Calculated properties

formula; symmetry; case; functional; result; experiment
rutile-type IrO2; -; +1.5% axial strain in the [001] direction; optB88-vdW; "average DOS within approximately ±0.2 eV of the Fermi level 0.518 states/eV per atom; elastic strain energy 3.628 meV atom⁻¹; σ (uniaxial, tension positive) 7.296 GPa"; -
LaMg; Imma; -; optB88-vdW; V/N 31.5 A^3/atom; LaMg (Pm-3m): volume 31.17 Å³/atom (diffraction)